Simulation summary

| Crystal | Symmetry | Case | Functional | Result | lab value |
|---|---|---|---|---|---|
| InGaAlAs3 | P3m1 | - | SCAN | calculated Eg^dir 0.396 eV | - |
| CS2 | Cmce | - | DD-r2SCANH | calculated Eg^dir 5.848 eV | - |
| TlAgSe | P4/nmm | - | BEEF-vdW | calculated Eg^dir 0.862 eV | - |
| antiperovskite Ca3SnO | Pm-3m | +1.5% biaxial strain in the (110) plane, other dimensions held | PBE0 | calculated Eg^dir 1.098 eV | - |
| ordered Ga0.2Al0.8As0.2Sb0.8 | Imm2 | at 2 GPa | HSE06 | calculated Eg^dir 1.399 eV | - |
| BaAl2PbO6 | R-3 | - | B1WC | calculated Eg^dir 4.490 eV | - |
| chalcopyrite ZnGeP2 | I-42d | -0.5% biaxial strain in the (110) plane | r2SCAN | calculated Eg^dir 1.571 eV | unstrained ZnGeP2 (chalcopyrite, I-42d): smallest direct gap 2.34 eV (298 K, at Gamma) |
| Ge7STe6 | R-3m | - | HSE06 | calculated Eg^dir 0.440 eV | - |
| scandium niobate | Cmmm | +1.6% uniaxial strain along [100], other dimensions held | DSH | calculated Eg^dir 4.361 eV | unstrained ScNbO4 (monoclinic wolframite-type, P2/c): band gap 4.8 eV (powder, UV-vis diffuse reflectance) |
| indium monosulfide | Pnnm | +1.12% shear strain between [010] and [100] | r2SCAN | calculated Eg^dir 2.122 eV | unstrained InS (Pnnm): smallest direct gap 2.45 eV (single crystal, 290 K, electroreflectance) |
| C6H18Si2Te | C2/c | - | HSE06+D3 | calculated Eg^dir 5.087 eV | - |
| B2PSb | I-42d | - | PBEsol | calculated Eg^dir 0.904 eV | - |
| cubic cesium lead chloride | - | +3% uniaxial strain along [110], other dimensions held | LDA | calculated Eg^dir 1.902 eV | - |
| AlAsSiS | P3m1 | - | HSE06+D3 | calculated Eg^dir 2.866 eV; harmonic average of the effective mass of holes over crystal directions 0.542 m₀; median optical excitation energy 5.870 eV | - |
| MgB2GeO6 | R-3 | at 4 GPa | HSE06 | calculated Eg^dir 7.049 eV; median optical excitation energy 14.68 eV | - |
| CaGeCl4 | C2/m | - | rSCAN | calculated Eg^dir 3.464 eV | - |